compound, symmetry, method, volume per atom [Å^3/atom], experiment
LaNi2Si2, I4/mmm, DFT-r2SCAN, 16, -
Ho6IrO12, R-3, DFT-r2SCAN, 13, -
CaLu₂O₄, "Fd3̄m, cubic", r2SCAN0, 15, CaLu2O4 (Pnma): volume 13.29 Å³/atom (diffraction)
MgBe₃B₂N₂, "R3m, rhombohedral", DFT-r2SCAN, 8, -